HSE06 gives YAgZnAl2 [I4mm, #107] (remark: without LO-TO splitting) a highest optical phonon frequency at Γ of 284 cm^-1.

PBEsol gives InSeO3F [P21/m] a low-frequency dielectric constant of 8.7.

HISS gives Zn6Te5Se [Cm] a m_h* (harmonic average over directions) of 0.291 m0.

MACE-MPA-0 (machine-learned potential) predicts that TiCu2Co2 [I4/mmm, #139] has a lowest ω_opt(Γ) (< 0 if imaginary) of 134.4 cm^-1.

PBEsol gives YAlO3 [Pnma] (+1.2% uniaxial strain along [100]) a lowest ω_opt(Γ) (< 0 if imaginary) of 129.0 cm^-1, a mean clamped-ion dielectric constant of 4.149 and a long-wavelength refractive index n_∞ averaged over polarisation directions of 2.037. In the lab, unstrained YAlO3 (Pnma) shows a refractive index of 1.95 (298 K, Ce-activated). In the lab, unstrained YAlO3 (orthorhombic distorted perovskite (Pbnm), Pnma) shows an electronic permittivity of 3.677 (single crystal, along a, 300 K, spectroscopic ellipsometry).

PET-MAD-S 1.6 (machine-learned potential) gives wurtzite magnesium telluride ((0001)-plane biaxial strain: +3%) a strain energy of 11.40 meV atom⁻¹ and an average in-plane stress (σ_xx + σ_yy)/2 (tensile > 0) of 1.755 GPa.

LDA gives Ir5Co [P4/mmm] an electronic density of states near the Fermi level (within about 0.4 eV) of 1.112 states/eV per atom, a spin polarization near the Fermi level of -4.53 % and a maximum local spin moment of 1.109 μB.

B3LYP predicts that Al2NP [Pmn2_1, #31] (6 GPa) has a computed band-gap energy of 1.60 eV.

PBEsol gives AuAgBi4 [P4/mmm, #123] a crystal density of 11.22 g/cm³, a nearest-neighbor distance averaged over all atoms of 3.012 angstrom, a unit cell dimension a of 4.930 angstrom, a cell parameter along the c axis of 6.946 angstrom and a Bi-site bond length averaged over the 10 nearest neighbours of 3.295 angstrom.

PBEsol gives AgSc2AsSe2 [I-4m2, #119] (uniaxial [100] strain of +2%) a lowest ω_opt(Γ) (< 0 if imaginary) of 19.82 cm^-1, a mean clamped-ion dielectric constant of 8.125 and a long-wavelength refractive index n_∞ averaged over polarisation directions of 2.850.

PBEsol predicts that Mg4HgS5 [R3m, #160] (remark: without LO-TO splitting) has a highest optical phonon frequency at Γ of 396 cm^-1.

MS-PBEl predicts that SrCaAu2Zn [Imm2] has a volume of 24.9 Å³/atom.

vdW-DF2 gives KRbGa2F6 [P1] (remark: doubtful) a m_h* (harmonic average over directions) of 6.380 m0.

r2SCAN+D3(BJ)-ATM predicts that Cs5AuI4 [I4/mmm, #139] (remark: without LO-TO splitting) has a highest optical phonon frequency at Γ of 78 cm^-1.

PET-MAD-S 1.6 (machine-learned potential) gives Zr6Ti4ZnAg [I4/mmm] a volume of 20.1 Å³/atom.

PBEsol predicts that MgCd2Zn2Se5 [Imm2, #44] (remark: without LO-TO splitting) has a highest optical phonon frequency at Γ of 316 cm^-1.